DFT results

CuPd2Sc (I4/mmm, no. 139) / HISS+SOC / calculated band gap 0.00 eV
Ti2ZrSe6 (P-3m1, no. 164), under uniaxial strain of -2.4% in the [1-100] direction / HSE06+D3(BJ) / calculated band gap 0.00 eV
Mo4HfTa (P-3m1, no. 164) / HSE06 / calculated band gap 0.00 eV
lanthanum tungsten nitride (P21/m, no. 11), keeping the YWN3 lattice / DD-RSH-CAM / calculated band gap 2.39 eV; vs measured: unstrained LaWN3 (R3c): band gap 1.2 eV (powder)
InCd2PN4 (Pmn21, no. 31) / PBEsol / calculated band gap 0.29 eV
BiLi2Rb4Sb (Amm2, no. 38), under uniaxial strain of +3% in the [001] direction / GW (G₀W₀@r2SCAN) / calculated band gap 1.31 eV
InAlPBi (P2221, no. 17) / LDA / calculated band gap 0.00 eV
WYbF6 (Fm-3m, no. 225) / r2SCAN / calculated band gap 0.00 eV